crystal; symmetry; case; method; remark; result; measured
FeCo2Pt(110) surface; P4mm; 5.6 Å film; HSEsol; doubtful: it includes the strain energy of another functional's geometry; surface formation energy 2.2 J m⁻²; -
Bi8Se5S; C2/m; -; rev-vdW-DF2; -; volume 30 A^3/atom; -
Ti6As2O; C2/m; -; WC; -; volume 14 A^3/atom; -
Ga2In2B2AsSb5; Pmm2; -; PET-OMAD-S (machine-learned potential); -; formation enthalpy 0.1 eV per atom; -
Nb2TiSe6; -; P substituting for Se (next to 1 Nb and 2 Ti) in a sheet, 1 in 18; r2SCAN+rVV10; -; electronic DOS in a window of about ±0.4 eV centered on the Fermi energy 0.453 states/eV per atom; -
Sr3SiO; Imma; -; DFT-PBEsol; -; volume 25 A^3/atom; Sr3SiO (Pnma): volume 25.54 Å³/atom (diffraction)
rhombohedral aluminium carbide; R-3m; -; DFT-HSE06; -; "calculated largest energy gap near the Fermi level 2.167 eV; calculated occupied-unoccupied gap 2.167 eV"; band gap 2.3 eV (single crystal, optical absorption)
Au4Cu; C2/m; neutral interstitial hydrogen atom (H_i), 30-atom cell; HSE03; -; electronic DOS in a window of about ±0.4 eV centered on the Fermi energy 0.231 states/eV per atom; -
CoAuSn4; P4/mmm; -; DFT-PBEsol; -; bulk modulus B 89 GPa; -
CdZn5S5Se; Cm; neutral sulfur self-interstitial (S_i), 36-atom cell; DFT-HSE06; -; "calculated largest energy gap near the Fermi level 2.433 eV; calculated occupied-unoccupied gap 2.433 eV"; -
dihafnium nitride(10-10) surface; P-3m1; 16.7 Å film; DFT-r2SCAN; -; surface formation energy 2.8 J m⁻²; -
In2SiO5; P-1; lead substitutional on indium (Pb_In) (site 4 of 4), 1 in 8; SevenNet-0 (machine-learned potential); -; substitution energy E_sub 2.2 eV; -
YScCu2O2Se2; P4mm; neutral selenium vacancy (V_Se) (site 1 of 2), 32-atom cell; DFT-r2SCAN; -; "average outward displacement of the defect's nearest neighbors -0.305 Å; displacement d_max of the most displaced host atom 0.313 Å"; -
CuGaTi2O6; R3; -; AM05; -; "calculated largest energy gap near the Fermi level 1.065 eV; calculated occupied-unoccupied gap 1.065 eV"; -
AgGa2Se4; I-4; germanium substitutional on gallium (Ge_Ga) (site 1 of 2), 1 in 10; DFT-PBEsol; -; "a 5.589 Å; c lattice constant 10.80 Å; doped-site bond distance d_avg, averaged over the 4 nearest neighbours 2.397 Å; ΔV_atom/V_atom 0.348 %"; -
EuAuAs; P63/mmc; (11-20) surface, 6.6 Å film; DFT-HSE06; -; highest spin moment of any atom 6.962 μ_B; -
Mg2Rh6C; Fm-3m; phosphorus substitutional on carbon (P_C), 1 in 4; r2SCAN-L; -; electronic DOS in a window of about ±0.4 eV centered on the Fermi energy 0.805 states/eV per atom; -
Cu5Hg2Ga; Fmmm; -; DFT-PBEsol; -; volume 14 A^3/atom; -
Ni2CuAl4(10-11) surface; R-3m; 10.4 Å film; rev-vdW-DF2; -; electronic DOS in a window of about ±0.2 eV centered on the Fermi energy 0.466 states/eV per atom; -
Fe6NiPt; P4/mmm; -; DFT-PBEsol; -; total magnetic moment per atom 2.1 μ_B/atom; -
V2Ti2MoC5; R3m; neutral carbon vacancy (Vac_C) (site 2 of 5), 40-atom cell, from the pure elements; PET-OMAD-S (machine-learned potential); -; formation enthalpy 0.1 eV; -
silver copper sulfide; Cmcm; neutral silver vacancy (V_Ag), 24-atom cell, from the pure elements; optB86b-vdW; doubtful: it includes the strain energy of another functional's geometry; formation enthalpy -0.1 eV; -
YHf2Zr3N6; P-1; neutral N interstitial, 36-atom cell; SCAN+rVV10; -; electronic DOS in a window of about ±0.4 eV centered on the Fermi energy 0.253 states/eV per atom; -
TaW2MoP4(11-20) surface; P-6m2; 8.1 Å film; SOGGA; doubtful: it includes the strain energy of another functional's geometry; surface formation energy 2.9 J m⁻²; -
fluorite-type cobalt disilicide; -; -; DFT (LDA); -; "Poisson's ratio (Hill) 0.316; longitudinal wave velocity of the polycrystalline aggregate 7.801 km s⁻¹; S-wave velocity of the polycrystalline material 4.050 km s⁻¹; Debye temperature from elastic wave velocities 584.5 K"; Debye temperature 520 K (calorimetric, low-temperature specific heat)
ScMnGe(001) surface; P4/nmm; 6.7 Å film; PBEsol+DMFT; -; "largest paramagnetic-state d-shell local moment at long times 2.245 μ_B; largest equal-time local magnetic moment of any d shell 2.787 μ_B"; -
Ti5Ga2Sn; Fmmm; antimony substitutional on tin (Sb_Sn), 1 in 4; DFT-HSE06; -; electronic DOS in a window of about ±0.4 eV centered on the Fermi energy 0.727 states/eV per atom; -
Ni2AgAl3; P4/mmm; (110) surface, 6.1 Å film; DFT-r2SCAN; -; surface formation energy 1.5 J m⁻²; -
HfNbMo2N4; P3m1; neutral Nb-on-Hf antisite, 32-atom cell; DFT-r2SCAN; -; electronic DOS in a window of about ±0.4 eV centered on the Fermi energy 0.474 states/eV per atom; -
LaHCl2; R3m; -; rVV10; -; average electron effective mass 4.18 m₀; -
Pt5PbSi; P4/mmm; -; WC; -; electronic DOS in a window of about ±0.4 eV centered on the Fermi energy 0.233 states/eV per atom; -
HfNb2Zr3GeSi2; Amm2; -; DFT-r2SCAN; -; volume 19 A^3/atom; -